{"formula": "scotlandite (lead sulfite)", "lab value": "volume = 14.77 Å³/atom (diffraction)", "xc": "SevenNet-0 (machine-learned potential)", "volume [Å³ per atom]": 15.5}